DFT results

CuNi9V2 (P4/mmm)
functional: r2SCAN
modulus of rigidity: 101 GPa
elastic modulus: 265 GPa
Poisson's ratio σ: 0.31
ρ_calc: 8.90 g/cm3
B: 229 GPa
A^U: 1.0

CaGa2PdPt (I-4m2)
functional: r2SCAN
modulus of rigidity: 26.8 GPa
elastic modulus: 73.3 GPa
Poisson's ratio σ: 0.37
ρ_calc: 8.59 g/cm3
B: 89.6 GPa
A^U: 0.96

TlEuS2 (R-3m)
functional: r2SCAN+rVV10
modulus of rigidity: 22.8 GPa
elastic modulus: 58.4 GPa
Poisson's ratio σ: 0.28
ρ_calc: 6.58 g/cm3
B: 44.6 GPa
A^U: 0.80

rock-salt MnTe
functional: r2SCAN+rVV10
modulus of rigidity: 35.5 GPa
elastic modulus: 88.4 GPa
Poisson's ratio σ: 0.25
ρ_calc: 6.24 g/cm3
B: 58.2 GPa
A^U: 0.16
expt.: MnTe (F-43m): Young's modulus 34 GPa (film, nanoindentation on the); MnTe (P63/mmc): bulk modulus 54 GPa; MnTe (hexagonal, P63/mmc): density 6 g/cm³ (298 K)

AgCaIn (Imm2)
functional: r2SCAN
modulus of rigidity: 21.3 GPa
elastic modulus: 56.3 GPa
Poisson's ratio σ: 0.32
ρ_calc: 5.83 g/cm3
B: 51.1 GPa
A^U: 0.31

Hf2MgO5 (Cmcm)
functional: r2SCAN
modulus of rigidity: 68.8 GPa
elastic modulus: 181 GPa
Poisson's ratio σ: 0.31
ρ_calc: 7.23 g/cm3
B: 159 GPa
A^U: 0.58

fluorite-type DyH2
functional: r2SCAN
modulus of rigidity: 59.0 GPa
elastic modulus: 145 GPa
Poisson's ratio σ: 0.23
ρ_calc: 7.86 g/cm3
B: 89.0 GPa
A^U: 0.55
expt.: density 7.76 g/cm³ (fluorite)

Ta3RuAl2C (Fd-3m)
functional: r2SCAN
modulus of rigidity: 161 GPa
elastic modulus: 396 GPa
Poisson's ratio σ: 0.23
ρ_calc: 11.9 g/cm3
B: 243 GPa
A^U: 0.01

CMgRuY2 (P4/mmm)
functional: r2SCAN
modulus of rigidity: 64.1 GPa
elastic modulus: 160 GPa
Poisson's ratio σ: 0.25
ρ_calc: 5.27 g/cm3
B: 101 GPa
A^U: 1.4

B2BeIr5Mg2 (P4/mbm)
functional: r2SCAN
modulus of rigidity: 115 GPa
elastic modulus: 297 GPa
Poisson's ratio σ: 0.29
ρ_calc: 14.1 g/cm3
B: 239 GPa
A^U: 0.29

Nb4Ta3Zr (P4/mmm)
functional: r2SCAN
modulus of rigidity: 37.5 GPa
elastic modulus: 105 GPa
Poisson's ratio σ: 0.40
ρ_calc: 11.3 g/cm3
B: 168 GPa
A^U: 0.13

AlTi2Zr (Cmcm)
functional: r2SCAN
modulus of rigidity: 54.1 GPa
elastic modulus: 138 GPa
Poisson's ratio σ: 0.28
ρ_calc: 4.88 g/cm3
B: 102 GPa
A^U: 0.43

C17H14Cu2I2NP (P-1)
functional: r2SCAN+rVV10
modulus of rigidity: 4.0 GPa
elastic modulus: 10.6 GPa
Poisson's ratio σ: 0.33
ρ_calc: 2.39 g/cm3
B: 9.4 GPa
A^U: 1.8

Ni7Pr2 (R-3m)
functional: r2SCAN
modulus of rigidity: 53.0 GPa
elastic modulus: 141 GPa
Poisson's ratio σ: 0.33
ρ_calc: 8.76 g/cm3
B: 136 GPa
A^U: 0.17

Al2Sr2Zn15 (R-3m)
functional: r2SCAN
modulus of rigidity: 55.5 GPa
elastic modulus: 133 GPa
Poisson's ratio σ: 0.20
ρ_calc: 6.36 g/cm3
B: 74.1 GPa
A^U: 0.03

Ga2In4La3 (C2/m)
functional: r2SCAN
modulus of rigidity: 39.8 GPa
elastic modulus: 97.2 GPa
Poisson's ratio σ: 0.22
ρ_calc: 6.72 g/cm3
B: 55.7 GPa
A^U: 0.53

Mg2Pd5Sc (I4/mmm)
functional: r2SCAN
modulus of rigidity: 53.9 GPa
elastic modulus: 142 GPa
Poisson's ratio σ: 0.32
ρ_calc: 8.29 g/cm3
B: 129 GPa
A^U: 0.89

Cs2F6LaRb (P2_1/c)
functional: r2SCAN
modulus of rigidity: 9.2 GPa
elastic modulus: 24.8 GPa
Poisson's ratio σ: 0.35
ρ_calc: 4.18 g/cm3
B: 28.3 GPa
A^U: 0.48

Ga2Ti2Zr (P4/mbm)
functional: r2SCAN
modulus of rigidity: 71.1 GPa
elastic modulus: 177 GPa
Poisson's ratio σ: 0.24
ρ_calc: 6.21 g/cm3
B: 112 GPa
A^U: 0.53

In3Pd2Sc (Pmc2_1)
functional: r2SCAN
modulus of rigidity: 29.0 GPa
elastic modulus: 79.2 GPa
Poisson's ratio σ: 0.36
ρ_calc: 8.36 g/cm3
B: 97.2 GPa
A^U: 1.3

disodium rhodizonate (C3NaO3)
functional: r2SCAN
modulus of rigidity: 10.4 GPa
elastic modulus: 28.0 GPa
Poisson's ratio σ: 0.34
ρ_calc: 2.23 g/cm3
B: 27.7 GPa
A^U: 8.1

Sr2LaBiO6 (C2/m)
functional: r2SCAN
modulus of rigidity: 44.0 GPa
elastic modulus: 117 GPa
Poisson's ratio σ: 0.33
ρ_calc: 6.40 g/cm3
B: 116 GPa
A^U: 1.7

CaCoSi (P4/nmm)
functional: r2SCAN+rVV10
modulus of rigidity: 40.2 GPa
elastic modulus: 93.9 GPa
Poisson's ratio σ: 0.17
ρ_calc: 3.75 g/cm3
B: 27.5 GPa
A^U: 5.5

Mg3Ni5O8 (R-3m)
functional: r2SCAN+U
modulus of rigidity: 117 GPa
elastic modulus: 292 GPa
Poisson's ratio σ: 0.25
ρ_calc: 5.56 g/cm3
B: 191 GPa
A^U: 0.01

AlN2Ti3 MAX phase
functional: r2SCAN
modulus of rigidity: 137 GPa
elastic modulus: 332 GPa
Poisson's ratio σ: 0.21
ρ_calc: 4.64 g/cm3
B: 194 GPa
A^U: 0.02

CuNi5S8 (F-43m)
functional: r2SCAN
modulus of rigidity: 42.3 GPa
elastic modulus: 112 GPa
Poisson's ratio σ: 0.32
ρ_calc: 4.77 g/cm3
B: 105 GPa
A^U: 0.18

Ti4Sn2CN (P-3m1)
functional: r2SCAN
modulus of rigidity: 90.4 GPa
elastic modulus: 224 GPa
Poisson's ratio σ: 0.24
ρ_calc: 6.44 g/cm3
B: 143 GPa
A^U: 0.03

Sc5Sn2Si2 (Cmce)
functional: r2SCAN
modulus of rigidity: 40.6 GPa
elastic modulus: 104 GPa
Poisson's ratio σ: 0.28
ρ_calc: 4.46 g/cm3
B: 78.7 GPa
A^U: 0.54

BaFO3P (P2_1/c)
functional: r2SCAN
modulus of rigidity: 23.7 GPa
elastic modulus: 62.1 GPa
Poisson's ratio σ: 0.31
ρ_calc: 4.34 g/cm3
B: 54.1 GPa
A^U: 0.59

C11H13ClN2O (P-1)
functional: r2SCAN+rVV10
modulus of rigidity: 3.9 GPa
elastic modulus: 10.7 GPa
Poisson's ratio σ: 0.38
ρ_calc: 1.43 g/cm3
B: 13.6 GPa
A^U: 5.4

Ag2S2SeTe (Cc)
functional: r2SCAN+rVV10
modulus of rigidity: 11.2 GPa
elastic modulus: 29.4 GPa
Poisson's ratio σ: 0.31
ρ_calc: 5.73 g/cm3
B: 20.1 GPa
A^U: 2.3

MnS8V3 (P6_3mc)
functional: r2SCAN
modulus of rigidity: 37.4 GPa
elastic modulus: 92.4 GPa
Poisson's ratio σ: 0.24
ρ_calc: 3.53 g/cm3
B: 58.1 GPa
A^U: 0.05